First-principles data

formula & symmetry & case & functional & remark & result & experimental value \\
\hline
Cd2Zn2S3Se & P3m1 & on the lattice of Mg2Zn2S3Se & r²SCAN & - & computed E$_{g}$ 1.37 eV & - \\
MgCd$_{5}$Se$_{3}$Te$_{3}$ & P3m1, no. 156 & - & PBE+D3(BJ) & doubtful: the cell isn't fully relaxed & directionally averaged hole effective mass (harmonic mean) 0.182 m_e & - \\
LaYScBiO$_{6}$ & Pm, no. 6 & - & MACE-MPA-0 (machine-learned potential) & - & softest optical mode frequency at q = 0 (negative if unstable) -59.13 cm⁻¹ & - \\
C54 TiSi2 & Fddd & - & PBEsol & - & softest optical mode frequency at q = 0 (negative if unstable) 188.9 cm⁻¹ & - \\
ordered Ir$_{2}$Si$_{0.5}$Ge$_{0.5}$ & P-6m2, no. 187 & - & MACE-MPA-0 (machine-learned potential) & - & stiffness matrix element C11 351.9 GPa; stiffness matrix element C12 447.8 GPa; stiffness matrix element C13 235.7 GPa; stiffness matrix element C33 391.8 GPa; stiffness matrix element C44 54.33 GPa & - \\
ZrSnSe$_{3}$Te & - & atomically thin sheet, both in-plane lattice constants changed by +3% & PET-OMAD-S (machine-learned potential) & without LO-TO splitting & ω$_{max}$(Γ) 232 cm⁻¹ & - \\
TiB & Pnma & +6.75% shear strain between [100] and [001] & MACE-MPA-0 (machine-learned potential) & - & E$_{strain}$ 19.84 meV/atom; shear stress τ 8.920 GPa & - \\
α-LiGaO$_{2}$ & - & - & SevenNet-l3i5 (machine-learned potential) & - & E$_{f}$ -1.97 eV atom⁻¹ & - \\
simple cubic Sn & - & relaxed from R-3m & WC & - & computed E$_{g}$ 0.00 eV & Sn (α (gray tin), Fd-3m): band gap = 0.0 eV (zero-gap) \\
orthorhombic ZnSiN2 & Pna21 & - & HSE06@PBE & - & computed E$_{g}$ 4.87 eV & - \\
SrCa3Zn2N4 & Amm2 & +1.5% biaxial strain in the (001) plane & PBEsol & - & average volume per atom 16.9 Å^3/atom & - \\
hcp Ru & P6$_{3}$/mmc, no. 194 & (10-10) in-plane biaxial strain of -1.5% & r²SCAN & - & average volume per atom 13.3 Å^3/atom & unstrained Ru (P63/mmc): volume = 13.57 Å³/atom (diffraction) \\
1T-MoS$_{2}$ & - & - & PBE & doubtful: it includes the strain energy of another functional's geometry & ΔE (vs. R3m phase) 280.0 meV/atom & - \\
CdI2-type HfS$_{2}$ & - & -2% uniaxial deformation along [1-100] & GLLB-SC & - & computed direct band gap 2.664 eV & - \\
ordered Rb$_{0.5}$Li$_{0.5}$F & C2/c, no. 15 & +2% uniaxial deformation along [100] & PBE & doubtful & directionally averaged hole effective mass (harmonic mean) 6.326 m_e & - \\
WSSe & P-3m1, no. 164 & - & rev-vdW-DF2 & - & average volume per atom 19.2 Å^3/atom & - \\
Hg$_{2}$SO$_{4}$ & P2/c, no. 13 & (001) in-plane biaxial strain of -3% & r2SCAN+D3(BJ) & - & conduction-band effective mass 0.40 m_e & - \\
ordered Ge$_{0.5}$Si$_{0.5}$C & P3m1, no. 156 & (11-20) in-plane biaxial strain of +3.6% & PBEsol & without LO-TO splitting & ω$_{max}$(Γ) 720 cm⁻¹ & - \\
PtZnSb$_{2}$ & P-3m1, no. 164 & - & PBEsol+SOC & - & computed E$_{g}$ 0.00 eV & - \\
SnPt$_{2}$Se$_{6}$ & P-3m1, no. 164 & +2% uniaxial deformation along [0001] & rev-vdW-DF2 & - & computed E$_{g}$ 0.00 eV & - \\
Zn2SiO4 & I4/mmm & - & SevenNet-l3i5 (machine-learned potential) & - & E$_{f}$ -1.59 eV atom⁻¹ & Zn2SiO4 (R-3): formation enthalpy = -391.3 kcal/mol (298 K) \\
CoTiO2Br2 & - & sheet & WC & - & computed E$_{g}$ 0.00 eV & - \\
Cs2TiBrI5 & I4mm & - & LDA & - & stiffness matrix element C33 23.53 GPa; stiffness matrix element C44 11.58 GPa & - \\
ordered Ge$_{0.25}$Si$_{0.75}$ & P-4m2, no. 115 & (100) in-plane biaxial strain of +1% & PET-MAD-S 1.6 (machine-learned potential) & without LO-TO splitting & ω$_{max}$(Γ) 485 cm⁻¹ & Ge0.25Si0.75 (diamond-type random alloy, Fd-3m): highest zone-centre phonon = 502 cm⁻¹ (film, 300 K, Raman scattering) \\